First-principles data

compound	symmetry	measured	method	cell volume per atom [Å^3/atom]
In3GaSe4	Cm	-	SevenNet-0+D3(BJ) (machine-learned potential)	28.6
Cu<sub>2</sub>NbTi	P2/m	-	DFT (PBEsol)	14.0
VTiO<sub>4</sub>	I-4m2	-	MACE-MPA-0 (machine-learned potential)	11.6
SiSbAsO7	P63	-	SevenNet-0 (machine-learned potential)	14.4
Al<sub>4</sub>Ag<sub>3</sub>	R3m	-	MACE-MPA-0 (machine-learned potential)	16.8
Na2TaVO6	R3	-	PBE+U	11.6
anti-Ruddlesden-Popper Ca<sub>4</sub>Sb<sub>2</sub>O	I4/mmm	volume 25.53 Å³/atom (diffraction)	SevenNet-0 (machine-learned potential)	26.0
Al<sub>4</sub>AgCu<sub>3</sub>Sc<sub>8</sub>	Pm-3m	-	SevenNet-l3i5 (machine-learned potential)	19.1